Calculated properties

## MnMgO$_2$ (No. 123)
HSE12s results
remark: not the ground state
V/N: 10 Å^3/atom

## aluminum niobate (No. 109)
r²SCAN results
softest optical mode frequency at q = 0 (negative if unstable): 76.39 1/cm
mean phonon thermal conductivity κ$_{ph}$ at a temperature of 300 K: 6.906 W/m·K
phonon thermal conductivity perpendicular to the c-axis at 300 K: 7.155 W/m·K
lattice thermal conductivity κ$_L$ along c at 300 K: 6.407 W/m·K
isotopically pure lattice thermal conductivity κ$_{pure}$ at 300 K, averaged over x, y and z: 6.907 W/m·K
experimental value: AlNbO4 (C2/m): thermal conductivity 2 W/(m K) (polycrystal, 90.6% dense, 298 K, laser flash with DSC heat capacity)

## Mg2Zn2S3Se (P3m1)
r²SCAN results
V/N: 22 Å^3/atom

## Pd2AuIn (P4/mmm)
PBEsol results
softest optical mode frequency at q = 0 (negative if unstable): 100.6 1/cm
ρ$_{ab}$ (phonon-limited, 300 K): 10.55 μΩ cm
phonon-limited resistivity along the c axis at 300 K: 7.109 μΩ cm
total EPC strength λ: 0.119
electron mean free path at 300 K: 27.76 nm

## stannite copper zinc germanium sulfide, (001) biaxial strain, ε = -1%
M05-2X results
calculated energy gap: 4.5 eV
experimental value: unstrained Cu2ZnGeS4 (stannite, I-42m): band gap 2.25 eV (300 K, direct)

## Zn8S6SeTe (R3m)
PBEsol results
remark: doubtful: the gap is so narrow that the bands may be crossed or inverted
calculated energy gap: 0.1 eV

## ordered Ge$_{0.3}$Si$_{0.7}$ (No. 44)
GFN1-xTB (tight binding) results
V/N: 23 Å^3/atom

## BaTiIrGa (F-43m)
PBEsol results
remark: doubtful
density ρ: 9.795 g cm⁻³

## ZnCu$_2$GeTe$_4$ (No. 82), (110) biaxial strain, ε = +1%
r²SCAN results
c-axis lattice parameter: 12.11 Å
density ρ: 5.843 g cm⁻³
⟨d$_{NN}$⟩: 2.589 Å
shortest Zn–neighbor distance in the first coordination shell: 2.645 Å
longest center-to-vertex distance in the Zn coordination polyhedron: 2.655 Å
strain perpendicular to the (110) plane: -0.657 %
experimental value: unstrained ZnCu2GeTe4 (stannite, I-42m): density 6.067 g/cm³ (300 K, X-ray)

## Mo$_3$V (No. 71)
HSE03 results
remark: without LO-TO splitting
highest Γ-point phonon frequency: 300 1/cm

## Al$_2$AuAgO$_4$ (No. 187), ε_[0001] = +2%, uniaxial
PBEsol results
remark: without LO-TO splitting
highest Γ-point phonon frequency: 761 1/cm

## AlNi$_6$Zr (No. 123), (110) biaxial strain, ε = +1.5%
r²SCAN results
remark: without LO-TO splitting
highest Γ-point phonon frequency: 325 1/cm

## Zn$_3$Ca$_2$O$_5$ (No. 166)
vdW-DF2 results
electron band mass: 0.31 mₑ

## SnNiPdZr (No. 216)
mBEEF results
formation enthalpy: -0.7 eV per atom

## Au2HgSiS3Te (Cm)
mBEEF results
formation enthalpy: -0.2 eV per atom

## RuIrLa$_4$Ca$_4$ (No. 139), under biaxial strain of +1% in the (001) plane, other dimensions fixed
PET-OMat-S (machine-learned potential) results
energy difference ΔE with respect to the unstrained lattice: 2.261 meV per atom
average in-plane stress (σ$_{xx}$ + σ$_{yy}$)/2 (tensile > 0): 0.975 GPa

## molybdenum phosphide (No. 187)
optB88-vdW results
in-plane ρ$_0$ × λ (⊥ c): 12.92 10⁻¹⁶ Ω m²
bulk resistivity × MFP, c direction: 9.258 10⁻¹⁶ Ω m²

## Ta2Ti3Ni (R-3m)
PBEsol results
in-plane ρ$_0$ × λ (⊥ c): 15.59 10⁻¹⁶ Ω m²
bulk resistivity × MFP, c direction: 9.673 10⁻¹⁶ Ω m²
Poisson's ratio (Voigt–Reuss–Hill average): 0.321
polycrystalline longitudinal sound velocity: 5.046 km/s
transverse elastic wave velocity in the polycrystal: 2.593 km/s
elastic-constant Debye temperature T$_D$: 345.1 K

## MgSrO$_2$ (No. 129)
r²SCAN results
formation enthalpy: -2.9 eV per atom

## Ga$_4$CuNi$_2$ (No. 139)
r²SCAN results
DOS within ~0.2 eV of E$_F$: 0.340 states/eV per atom

## beta-MnNi, +4.5% [001] uniaxial strain, lateral dimensions fixed
PBEsol results
softest optical mode frequency at q = 0 (negative if unstable): 234.0 1/cm

## Ag$_2$AuTi (No. 139)
optB88-vdW results
formation enthalpy: -0.1 eV per atom

## beta-cristobalite SiO2 (I-42d), +1.6% biaxial strain in the (001) plane, other dimensions held
r²SCANh results
calculated lowest direct band-gap energy E$_{dir}$: 7.311 eV
energy difference ΔE with respect to the unstrained lattice: 0.382 meV per atom
average in-plane stress (σ$_{xx}$ + σ$_{yy}$)/2 (tensile > 0): 0.866 GPa
experimental value: unstrained SiO2 (P42/mnm): optical gap 8.75 eV (single crystal, 290 K, optical absorption threshold)

## diplatinum silicide (No. 139)
r²SCAN results
softest optical mode frequency at q = 0 (negative if unstable): 137.2 1/cm

## V$_2$HfC$_2$ (No. 166)
PBEsol+DMFT results
maximum long-time d-shell magnetic moment in the paramagnetic phase: 0.160 μ_B
maximum instantaneous local moment of a d shell: 1.755 μ_B
quasiparticle mass enhancement 1/Z: 1.197

## BeRbBr$_3$ (No. 36)
HSE06 results
calculated energy gap: 5.6 eV

## NbFr$_2$OF$_5$ (No. 107), -4.5% [100] uniaxial strain, lateral dimensions fixed
r²SCAN results
remark: without LO-TO splitting
highest Γ-point phonon frequency: 890 1/cm

## Nb<sub>2</sub>Mo<sub>4</sub>RuPt (Pmmm, No. 47)
PET-OMat-S (machine-learned potential) results
V/N: 16 Å^3/atom

## Al$_2$AgTi (No. 99)
OFR2 results
DOS within ~0.2 eV of E$_F$: 0.504 states/eV per atom
⟨v$_F$⟩: 4.017 10⁵ m/s

## bismite (bismuth oxide), (001) biaxial strain, ε = +0.8%
r²SCAN results
unit cell dimension a: 5.915 Å
unit-cell edge length b: 8.289 Å
c-axis lattice parameter: 7.504 Å
density ρ: 9.155 g cm⁻³
⟨d$_{NN}$⟩: 2.149 Å
shortest Bi–neighbor distance in the first coordination shell: 2.122 Å
experimental value: Bi2O3 (monoclinic alpha, P21/c): a = 5.849, b = 8.166, c = 7.51 Å (P21/c setting, on the paper's own axes); unstrained Bi2O3 (monoclinic, P21/c): density 9200 kg/m³

## CdTe (R3m)
HSE06 results
calculated energy gap: 1.5 eV
experimental value: CdTe (phase not stated): band gap 1.44 eV (298 K, one of two polymorphs)

## KLiS (P4/nmm)
GLLB-SC results
electron band mass: 0.41 mₑ